Computed values

* Ir1 Nb1 [P4/mmm]: B3LYP c33 461 GPa, c44 111 GPa, c66 43.6 GPa
* Ce1 Ru4 Sb12 [Im-3]: r2SCAN+D4 c33 216 GPa, c44 49.2 GPa, c66 49.2 GPa
* SrIn2As2 [P63/mmc]: B3LYP c33 85.6 GPa, c44 28.3 GPa, c66 32.0 GPa
* crednerite CuMnO2: r2SCAN+rVV10 c33 413 GPa, c44 28.7 GPa, c66 44.3 GPa
* NaSi3BO8 [P-1]: PBEsol c33 107 GPa, c44 54.9 GPa, c66 34.9 GPa
* CoF2 [P42/mnm]: HSEsol c33 217 GPa, c44 40.8 GPa, c66 95.2 GPa
* rock-salt ZrC [Fm-3m]: LAK c33 460 GPa, c44 165 GPa, c66 165 GPa [expt.: C44 = 159.3 GPa (cubic, single crystal, 298 K)]
* Co3Al2Si3O12 garnet: vdW-DF-cx c33 300 GPa, c44 85.4 GPa, c66 85.4 GPa
* B1 lithium fluoride: B3LYP c33 118 GPa, c44 66.2 GPa, c66 66.2 GPa [expt.: C44 = 64.9 GPa (rock salt)]
* fcc palladium: rVV10 c33 188 GPa, c44 69.8 GPa, c66 69.8 GPa [expt.: C44 = 71.7 GPa (at room temperature, on a single crystal)]
* zinc telluride [F-43m]: r2SCAN+D4 c33 73.2 GPa, c44 34.2 GPa, c66 34.2 GPa [expt.: C44 = 31.2 GPa (300 K)]
* cadmium silicon diphosphide chalcopyrite: vdW-DF2 c33 86.0 GPa, c44 49.8 GPa, c66 44.6 GPa
* zincochromite (zinc chromite): BEEF-vdW c33 242 GPa, c44 78.9 GPa, c66 78.9 GPa
* zircon terbium orthovanadate: r2SCANh c33 338 GPa, c44 50.4 GPa, c66 16.9 GPa [expt.: C66 = 13.1 GPa]
* calcium subnitride [R-3m]: MS2 c33 56.3 GPa, c44 3.7 GPa, c66 39.6 GPa
* dicalcium cuprate [Immm]: PBE+D3 c33 269 GPa, c44 104 GPa, c66 39.9 GPa
* CsCl-type TmZn: r2SCAN+D4 c33 109 GPa, c44 57.7 GPa, c66 57.7 GPa [expt.: C44 = 52.2 GPa (300 K)]
* rock-salt hafnium(IV) carbide: r2SCAN c33 534 GPa
* B2 YMg [Pm-3m]: r2SCAN0 c33 61.8 GPa, c44 49.2 GPa, c66 49.2 GPa [expt.: C44 = 39 GPa]
* C1 Re2 [P63/mmc]: BLYP c33 840 GPa, c44 213 GPa, c66 222 GPa
* stibnite antimony(III) sulfide [Pnma]: vdW-DF3-opt2 c33 56.0 GPa, c44 31.6 GPa, c66 8.5 GPa
* fluorite-type barium difluoride: r2SCAN c33 94.2 GPa, c44 26.2 GPa, c66 26.2 GPa [expt.: C44 = 26 GPa (300 K)]
* yttrium monoaluminate [Pnma]: PBEsol c33 368 GPa, c44 136 GPa, c66 160 GPa
* NaCl-type cerium monosulfide: vdW-DF2 c33 160 GPa, c44 25.9 GPa, c66 25.9 GPa
* tetragonal tungsten monoboride: revPBE+D3 c33 634 GPa, c44 254 GPa, c66 287 GPa
* akimotoite (MgSiO3) [R-3]: PBE c33 334 GPa, c44 91.5 GPa, c66 139 GPa [expt.: C33 = 382 GPa (ilmenite structure, 298 K), C44 = 106 GPa (ilmenite, single crystal), C66 = 152 GPa (ilmenite, single crystal)]
* chalcopyrite CGSe [I-42d]: r2SCAN0 c33 99.8 GPa, c44 45.3 GPa, c66 44.7 GPa
* perovskite potassium zinc trifluoride [Pm-3m]: r2SCAN+rVV10 c33 153 GPa, c44 37.5 GPa, c66 37.5 GPa [expt.: C44 = 38.1 GPa]
* crocoite (lead(II) chromate): HSEsol c33 61.0 GPa, c44 27.7 GPa, c66 18.1 GPa
* A15 trivanadium silicide: vdW-DF-cx c33 246 GPa, c44 70.6 GPa, c66 70.6 GPa [expt.: C44 = 81 GPa (A15)]
* hausmannite (trimanganese tetroxide): r2SCAN0 c33 184 GPa, c44 61.1 GPa, c66 27.3 GPa
* rock-salt SrTe [Fm-3m]: revTPSS c33 81.1 GPa, c44 14.9 GPa, c66 14.9 GPa